DFT results

8H-carborundum, started as P63mc; EDIP (force field); volume: 10.4 Å³ per atom; vs experiment: volume 10.34 Å³/atom (8-layer polytype, diffraction)
K3ScI6 (Fm-3m); HSE06 hybrid DFT; computed smallest direct gap: 3.571 eV
Ge4S2SeTe (Pm); GW (G₀W₀@PBE); computed smallest direct gap: 1.035 eV
tetragonal FeTe (P4/nmm); r2SCAN+rVV10 (remark: doubtful: the cells may be in different spin or electronic states, so their differences needn't come from the stated change); bulk modulus: 33 GPa
EuAl2Sb4 (Pnma); PBE+U; computed gap between filled and empty bands at the mesh's k-points, which can be wider than the band gap (0 if under 0.1 eV): 0.78 eV
Hf2Sn2SeS7 (P1), +0.5% biaxial strain in the (001) plane; GGA-PBEsol (remark: doubtful: the gap is so narrow that the bands may be inverted); hole mass (harmonic mean over directions): 0.484 m_e
Ta2W3 (Fmmm); LAK; density of states within about 0.2 eV of the Fermi level: 0.589 states/eV per atom
La2NiSiO6 (P4/mmm); PET-OMat-S (machine-learned potential); lowest optical phonon at the zone centre (negative if imaginary): -170.5 cm⁻¹
2H-germanium, +3.6% biaxial strain in the (0001) plane; Tersoff (force field); lowest optical phonon at the zone centre (negative if imaginary): 102.5 cm⁻¹
Fe2Co4InAl (R-3m); MACE-MPA-0 (machine-learned potential); elastic constant C44: 74.10 GPa
MoCrO4 (Cmmm); GGA-PBE; magnetic moment: 0.00 μB per atom
NbGaC2 (P-3m1); GGA-PBEsol; density of states within about 0.2 eV of the Fermi level: 0.121 states/eV per atom